DFT results

## In5P2As3 (C2)
PET-OMat-S+D3(BJ) (machine-learned potential) results
polycrystalline shear modulus in the Voigt-Reuss-Hill approximation: 27.92 GPa
isotropic Young's modulus in the Voigt–Reuss–Hill (VRH) scheme: 72.06 GPa
Hill-averaged Poisson ratio: 0.290
Vickers hardness H_V from an empirical formula: 4.216 GPa
longitudinal wave velocity of the polycrystalline aggregate: 4.251 km/s
isotropic aggregate V_S: 2.310 km/s

## AlGa2N3 (P-3m1)
PBE results
polycrystalline shear modulus in the Voigt-Reuss-Hill approximation: 154.7 GPa
isotropic Young's modulus in the Voigt–Reuss–Hill (VRH) scheme: 377.2 GPa
elastic constant C11: 487.1 GPa
elastic constant C12: 116.2 GPa
elastic constant C13: 68.84 GPa

## Zn3SeTe2 (P3m1)
Stillinger-Weber (force field) results
polycrystalline shear modulus in the Voigt-Reuss-Hill approximation: 28.27 GPa
isotropic Young's modulus in the Voigt–Reuss–Hill (VRH) scheme: 74.68 GPa
elastic constant C11: 114.5 GPa
elastic constant C12: 54.16 GPa
elastic constant C13: 45.30 GPa
elastic constant C33: 107.4 GPa

## perovskite KMgF3 (Pm-3m)
PET-OMat-S (machine-learned potential) results
polycrystalline shear modulus in the Voigt-Reuss-Hill approximation: 42.79 GPa
isotropic Young's modulus in the Voigt–Reuss–Hill (VRH) scheme: 105.8 GPa
elastic constant C11: 122.3 GPa
elastic constant C12: 39.29 GPa
elastic constant C44: 43.67 GPa
Hill-averaged Poisson ratio: 0.237
experimental value: shear modulus = 47 GPa (cubic perovskite), C11 = 138.5 GPa (298 K, ultrasonic pulse superposition), C12 = 43.6 GPa, C44 = 50 GPa (298 K, ultrasonic pulse superposition), Poisson's ratio = 0.234 (perovskite, single crystal, 298 K, Hill average of single-crystal constants, ultrasonic pulse)

## cubic antiperovskite Ca3PbO, P = 1 GPa
rSCAN results
polycrystalline shear modulus in the Voigt-Reuss-Hill approximation: 48.32 GPa
isotropic Young's modulus in the Voigt–Reuss–Hill (VRH) scheme: 114.6 GPa
elastic constant C11: 115.1 GPa
elastic constant C12: 33.73 GPa
elastic constant C44: 54.18 GPa
Hill-averaged Poisson ratio: 0.186

## HfTi2NiSi4 (Pm)
PET-OMat-S (machine-learned potential) results
polycrystalline shear modulus in the Voigt-Reuss-Hill approximation: 58.70 GPa
isotropic Young's modulus in the Voigt–Reuss–Hill (VRH) scheme: 155.1 GPa

## Pt (Fm-3m)
PET-OMAD-S (machine-learned potential) results
polycrystalline shear modulus in the Voigt-Reuss-Hill approximation: 39.67 GPa
isotropic Young's modulus in the Voigt–Reuss–Hill (VRH) scheme: 113.3 GPa
elastic constant C11: 296.9 GPa
elastic constant C12: 246.9 GPa
elastic constant C44: 54.09 GPa
experimental value: shear modulus = 61 GPa (fcc, commercial purity), Young's modulus = 168 GPa (fcc), C11 = 346.7 GPa (cubic, single crystal), C12 = 250.7 GPa (cubic, single crystal), C44 = 76.5 GPa (fcc)

## Ga3N2As (Imm2, no. 44)
PET-MAD-S 1.6 (machine-learned potential) results
polycrystalline shear modulus in the Voigt-Reuss-Hill approximation: 70.77 GPa
isotropic Young's modulus in the Voigt–Reuss–Hill (VRH) scheme: 179.3 GPa
Hill-averaged Poisson ratio: 0.267
Vickers hardness H_V from an empirical formula: 10.69 GPa
longitudinal wave velocity of the polycrystalline aggregate: 6.098 km/s
isotropic aggregate V_S: 3.439 km/s

## RuFeSe4 (P2/m)
WC results
polycrystalline shear modulus in the Voigt-Reuss-Hill approximation: 89.70 GPa
isotropic Young's modulus in the Voigt–Reuss–Hill (VRH) scheme: 222.7 GPa
Hill-averaged Poisson ratio: 0.241
longitudinal wave velocity of the polycrystalline aggregate: 5.928 km/s
isotropic aggregate V_S: 3.462 km/s

## MnAl2B6 (C2/m, no. 12)
MACE-MPA-0 (machine-learned potential) results
polycrystalline shear modulus in the Voigt-Reuss-Hill approximation: 110.5 GPa
isotropic Young's modulus in the Voigt–Reuss–Hill (VRH) scheme: 288.3 GPa

## 1T-SnS2
LDA results
polycrystalline shear modulus in the Voigt-Reuss-Hill approximation: 26.64 GPa
isotropic Young's modulus in the Voigt–Reuss–Hill (VRH) scheme: 66.61 GPa
elastic constant C11: 133.6 GPa
elastic constant C12: 36.90 GPa
elastic constant C13: 23.71 GPa

## VMo3Ge4Si4 (Imm2, no. 44)
SevenNet-0 (machine-learned potential) results
polycrystalline shear modulus in the Voigt-Reuss-Hill approximation: 56.19 GPa
isotropic Young's modulus in the Voigt–Reuss–Hill (VRH) scheme: 152.6 GPa
Hill-averaged Poisson ratio: 0.358
longitudinal wave velocity of the polycrystalline aggregate: 5.942 km/s
isotropic aggregate V_S: 2.798 km/s
Debye characteristic temperature from elastic data: 386.2 K

## PtCo2NiSi4 (Pm)
PET-OMat-S (machine-learned potential) results
polycrystalline shear modulus in the Voigt-Reuss-Hill approximation: 76.44 GPa
isotropic Young's modulus in the Voigt–Reuss–Hill (VRH) scheme: 200.7 GPa

## Sr2NbSnO6 (P4/mmm, no. 123)
MACE-MPA-0 (machine-learned potential) results
polycrystalline shear modulus in the Voigt-Reuss-Hill approximation: 70.48 GPa
isotropic Young's modulus in the Voigt–Reuss–Hill (VRH) scheme: 179.2 GPa
elastic constant C11: 260.7 GPa
elastic constant C12: 61.09 GPa
elastic constant C13: 66.97 GPa
elastic constant C33: 262.2 GPa

## vacancy-ordered double perovskite Cs2PbCl6
PBEsol+D3(BJ) results
polycrystalline shear modulus in the Voigt-Reuss-Hill approximation: 8.97 GPa
isotropic Young's modulus in the Voigt–Reuss–Hill (VRH) scheme: 22.84 GPa
elastic constant C11: 24.68 GPa
elastic constant C12: 12.78 GPa
elastic constant C44: 11.82 GPa

## GaAlN2 (R3m, no. 160)
PET-OMAD-S (machine-learned potential) results
polycrystalline shear modulus in the Voigt-Reuss-Hill approximation: 107.3 GPa
isotropic Young's modulus in the Voigt–Reuss–Hill (VRH) scheme: 270.5 GPa
elastic constant C11: 361.5 GPa
elastic constant C12: 116.8 GPa
elastic constant C13: 85.98 GPa
elastic constant C33: 391.9 GPa

## rock-salt ScBi (Fm-3m)
PET-OMat-S (machine-learned potential) results
polycrystalline shear modulus in the Voigt-Reuss-Hill approximation: 25.99 GPa
isotropic Young's modulus in the Voigt–Reuss–Hill (VRH) scheme: 67.64 GPa
elastic constant C11: 123.8 GPa
elastic constant C12: 23.24 GPa
elastic constant C44: 16.16 GPa

## LiSrGaP2 (I-4m2)
PBEsol results
polycrystalline shear modulus in the Voigt-Reuss-Hill approximation: 28.50 GPa
isotropic Young's modulus in the Voigt–Reuss–Hill (VRH) scheme: 73.58 GPa
elastic constant C11: 139.3 GPa
elastic constant C12: 13.76 GPa
elastic constant C13: 29.04 GPa

## gamma-Y2Si2O7
r2SCAN+rVV10 results
polycrystalline shear modulus in the Voigt-Reuss-Hill approximation: 65.55 GPa
isotropic Young's modulus in the Voigt–Reuss–Hill (VRH) scheme: 170.9 GPa
relative energy vs. the P21/m polymorph: -4.19 meV/atom
Hill-averaged Poisson ratio: 0.304
longitudinal wave velocity of the polycrystalline aggregate: 7.549 km/s
experimental value: shear modulus = 61 GPa (γ, ceramic), Young's modulus = 155 GPa (γ, ceramic), Poisson's ratio = 0.27 (γ, ceramic)

## Al2PSb (P-4m2, no. 115)
PBE results
polycrystalline shear modulus in the Voigt-Reuss-Hill approximation: 36.16 GPa
isotropic Young's modulus in the Voigt–Reuss–Hill (VRH) scheme: 91.05 GPa
elastic constant C11: 118.7 GPa
elastic constant C12: 24.59 GPa
elastic constant C13: 45.76 GPa

## Al5Ga3 (C2/m, no. 12)
PET-OMAD-S (machine-learned potential) results
remark: doubtful
polycrystalline shear modulus in the Voigt-Reuss-Hill approximation: 19.26 GPa
isotropic Young's modulus in the Voigt–Reuss–Hill (VRH) scheme: 52.95 GPa
Hill-averaged Poisson ratio: 0.375
longitudinal wave velocity of the polycrystalline aggregate: 4.712 km/s
isotropic aggregate V_S: 2.109 km/s
Debye characteristic temperature from elastic data: 278.2 K

## Rb (Im-3m)
PET-OMat-S (machine-learned potential) results
polycrystalline shear modulus in the Voigt-Reuss-Hill approximation: 0.60 GPa
isotropic Young's modulus in the Voigt–Reuss–Hill (VRH) scheme: 1.72 GPa
elastic constant C11: 4.14 GPa
elastic constant C12: 3.63 GPa
elastic constant C44: 1.06 GPa
Hill-averaged Poisson ratio: 0.425
experimental value: shear modulus = 0.91 GPa (bcc), Young's modulus = 2.35 GPa (bcc, 298 K), C11 = 2.96 GPa (bcc), C12 = 2.5 GPa (bcc, 298 K), C44 = 1.7 GPa (bcc, 298 K), Poisson's ratio = 0.292 (bcc)

## Cd4CCl4 (I4/mmm, no. 139)
SevenNet-l3i5 (machine-learned potential) results
polycrystalline shear modulus in the Voigt-Reuss-Hill approximation: 9.75 GPa
isotropic Young's modulus in the Voigt–Reuss–Hill (VRH) scheme: 27.74 GPa
elastic constant C11: 74.99 GPa
elastic constant C12: 69.90 GPa
elastic constant C13: 42.15 GPa
elastic constant C33: 86.17 GPa

## GaYN2 (P3m1, no. 156)
PBEsol results
polycrystalline shear modulus in the Voigt-Reuss-Hill approximation: 37.41 GPa
isotropic Young's modulus in the Voigt–Reuss–Hill (VRH) scheme: 102.3 GPa
elastic constant C11: 186.7 GPa
elastic constant C12: 90.48 GPa
elastic constant C13: 106.0 GPa